Computed values

compound	symmetry	case	theory	remark	result	experiment
Ge$_{7}$C	P3m1, no. 156	-	PET-OMat-S (machine-learned potential)	-	bulk modulus B$_{0}$ 66 GPa	-
WMoO6	P4/n	+2% uniaxial strain along [100], other dimensions held	DFT-PBE	-	calculated E$_{g}$^dir 0.478 eV	-
VCuBr$_{2}$F	P2/m, no. 10	-	DFT-r2SCAN	doubtful: it includes the strain energy of another functional's geometry	formation energy from the elements -1.29 eV per atom	-
PtGe$_{2}$	I4/mmm, no. 139	-	DFT-r2SCAN	-	density of states N(E) averaged over approximately E$_{F}$ ± 0.2 eV 0.482 states/eV per atom; mean carrier speed at the Fermi energy 7.199 10⁵ m/s; energy relative to the Pnnm phase 466.2 meV/atom	-
Mo$_{2}$Pt$_{4}$NiSi$_{5}$	Pm, no. 6	+1% axial strain in the [001] direction	DFT (LDA)	-	calculated VBM–CBM gap 0.00 eV	-
ordered Si$_{0.5}$Ge$_{0.5}$	P3m1, no. 156	-	DFT-PBEsol	-	calculated E$_{g}$^dir 0.765 eV	-
TiMoSe$_{4}$	Imma, no. 74	-	PET-MAD-S 1.6 (machine-learned potential)	-	lowest zone-center optical phonon frequency (negative if imaginary) -84.28 cm-1	-
ordered Ba$_{0.5}$Ca$_{0.5}$HfO$_{3}$	Pm, no. 6	+1.5% axial strain in the [010] direction	DFT-PBEsol	-	effective mass of electrons 0.55 mₑ	-
NaMgP	P63mc	-	PBE0	-	calculated VBM–CBM gap 2.32 eV	-
ordered CdSe$_{0.4}$Te$_{0.6}$	I$\bar{4}$m2, no. 119	P = 1 GPa	DFT-PBEsol	-	volume per atom 31.3 Å3/atom	-
TiSnSe2S2	-	sheet, on the lattice of ZrSnSe2S2	DFT-PBEsol	-	density of states N(E) averaged over approximately E$_{F}$ ± 0.2 eV 0.172 states/eV per atom	-
Cu3Au-type VPt$_{3}$	-	-1% equibiaxial strain in (111)	WC	doubtful	mean carrier speed at the Fermi energy 2.585 10⁵ m/s	-
CoPd	P$\bar{6}$m2, no. 187	-	DFT-PBEsol	-	density of states N(E) averaged over approximately E$_{F}$ ± 0.2 eV 0.988 states/eV per atom; mean carrier speed at the Fermi energy 3.447 10⁵ m/s; near-E$_{F}$ spin polarization -73.14 %; largest on-site spin moment 1.962 μ_B	Co0.5Pd0.5 (alloy, Fm-3m): ordered moment = 1.97 μB (for Co, magnetic diffuse neutron scattering)
B$_{2}$Al$_{3}$P$_{4}$As	R3m, no. 160	-	DFT-PBEsol	-	lowest zone-center optical phonon frequency (negative if imaginary) 58.23 cm-1	-
Ga$_{2}$AlSbAs$_{2}$	P3m1, no. 156	-	PBE0	-	calculated VBM–CBM gap 1.18 eV	-
ordered Sc$_{0.8}$Al$_{0.2}$N	R$\bar{3}$m, no. 166	-2.4% equibiaxial strain in (0001)	PET-MAD-S 1.6 (machine-learned potential)	-	volume per atom 10.2 Å3/atom	-
HfCo$_{2}$	Fd$\bar{3}$m, no. 227	P = 9 GPa	PW91	-	density of states N(E) averaged over approximately E$_{F}$ ± 0.2 eV 1.197 states/eV per atom	-
Ni$_{3}$Au	Imm2, no. 44	+1.5% equibiaxial strain in (010)	DFT-PBEsol	-	volume per atom 12.4 Å3/atom	-
MgAl$_{2}$	Fd$\bar{3}$m, no. 227	under biaxial strain of +1.5% in the (001) plane, other dimensions fixed	DFT-PBEsol	-	avg. NN distance r$_{NN}$ 2.869 angstrom; min. Mg–1NN distance 3.172 angstrom; longest Mg bond length in the first coordination shell 3.337 angstrom	-
Pb$_{3}$Si$_{2}$C$_{3}$	P3m1, no. 156	-	PET-OMat-S (machine-learned potential)	-	volume per atom 19.3 Å3/atom	-
LiBiSn$_{2}$O$_{6}$	P4/mmm, no. 123	-	SevenNet-0+D3(BJ) (machine-learned potential)	-	bulk modulus B$_{0}$ 159 GPa	-
ordered PdNiGe$_{0.5}$Si$_{1.5}$	Pm, no. 6	+0.75% equibiaxial strain in (010)	DFT-r2SCAN	-	density of states N(E) averaged over approximately E$_{F}$ ± 0.2 eV 0.263 states/eV per atom; strain energy E$_{s}$ 1.015 meV/atom; mean in-plane stress σ$_{∥}$ (positive = tensile) 1.227 GPa	-
TiSiO$_{4}$	P$\bar{3}$m1, no. 164	in the unit cell of GeSiO$_{4}$	BLYP	-	effective mass of electrons 1.12 mₑ	-
NbMoSSe$_{3}$	P3m1, no. 156	-	PBE+D3(BJ)	-	volume per atom 19.8 Å3/atom	-